First-principles data

formula, space group, system, expt., functional, remark, result
cassiterite (tin dioxide), -, "cobalt replacing tin (Co(Sn)), substituted fraction x = 1/8", "undoped SnO2 (rutile, P42/mnm): band gap = 3.8 eV (powder, UV-vis-NIR diffuse reflectance)", DD-r2SCANH, -, computed widest gap near the Fermi level 2.176 eV; computed gap between filled and empty levels 2.176 eV; net spin moment of the cell 1 μB; largest spin moment on one atom 1.244 μB
In4TeS3, Pm, "Bi substituting for Te, 1 in 4", -, HSE06, -, computed widest gap near the Fermi level 0.759 eV; computed gap between filled and empty levels 0.000 eV
MgLa2PtO6, "P21/c, no. 14", "calcium replacing magnesium (Ca(Mg)), substituted fraction x = 1/4", -, HSE06, -, computed widest gap near the Fermi level 3.735 eV; computed gap between filled and empty levels 3.735 eV
Mo3S5Te, -, "Se substituting for S (site 3 of 5) in a sheet, 1 in 15", -, GW (G0W0 from r2SCAN), -, computed widest gap near the Fermi level 2.344 eV; computed gap between filled and empty levels 2.344 eV
SrMgC2O6, R-3, "Si substituting for C, 1 in 8", -, HSE06, -, computed widest gap near the Fermi level 6.481 eV; computed gap between filled and empty levels 6.481 eV
ordered Cd0.25Hg0.75Se, "I-42m, no. 121", "zinc replacing cadmium (Zn(Cd)), substituted fraction x = 1/4", -, HSE06, -, computed widest gap near the Fermi level 0.227 eV; computed gap between filled and empty levels 0.227 eV
ordered In0.25Ga0.75P0.5As0.5, "Amm2, no. 38", "sulfur replacing arsenic (S(As)), substituted fraction x = 1/8", -, HSE06, -, computed widest gap near the Fermi level 1.127 eV; computed gap between filled and empty levels 0.000 eV
MgV3O4F4, "Pm, no. 6", -, -, HSE06, -, computed widest gap near the Fermi level 0.955 eV; computed gap between filled and empty levels 0.955 eV; largest spin moment on one atom 1.840 μB
Sr2CaI6, -, "neutral strontium monovacancy (V(Sr)) in a sheet, 45-site supercell", -, LDA, -, computed widest gap near the Fermi level 3.650 eV; computed gap between filled and empty levels 0.185 eV
Ag2CuPS4, "I-4, no. 82", "silicon replacing phosphorus (Si(P)), substituted fraction x = 1/4", -, PBEsol, -, computed widest gap near the Fermi level 1.140 eV; computed gap between filled and empty levels 0.000 eV
Ga3Al3P2As4, "Pm, no. 6", "silicon replacing arsenic (Si(As)) (site 4 of 4), substituted fraction x = 1/8", -, LDA, doubtful: the result may owe much to the strain of another method's geometry, computed widest gap near the Fermi level 0.817 eV
CuAsO4, C2/c, "N substituting for O (site 2 of 2), 12.5% N", -, HSE06, -, computed widest gap near the Fermi level 2.284 eV; computed gap between filled and empty levels 2.230 eV; net spin moment of the cell 1 μB; largest spin moment on one atom 0.843 μB
Hf2TiGeO8, "Pmmm, no. 47", "neutral oxygen monovacancy (V(O)) (next to 1 Hf and 2 Ti), 36-site supercell", -, r2SCAN, "doubtful: the moment doesn't fit the electron count, so bands are partly filled on this k-mesh", computed widest gap near the Fermi level 2.529 eV; computed gap between filled and empty levels 0.000 eV
ordered Hf0.25Ti0.75O2, "Cm, no. 8", -, -, HSE06, -, computed widest gap near the Fermi level 3.896 eV; computed gap between filled and empty levels 3.896 eV
BaLa2S4, "Cmcm, no. 63", -, -, N12, -, computed widest gap near the Fermi level 1.908 eV; computed gap between filled and empty levels 1.908 eV
ordered Sn0.75Ge0.25O2, "Cm, no. 8", "neutral germanium antisite on the tin site (Ge(Sn)) (site 3 of 3), 36-site supercell", -, HSE06, -, computed widest gap near the Fermi level 3.644 eV; computed gap between filled and empty levels 3.644 eV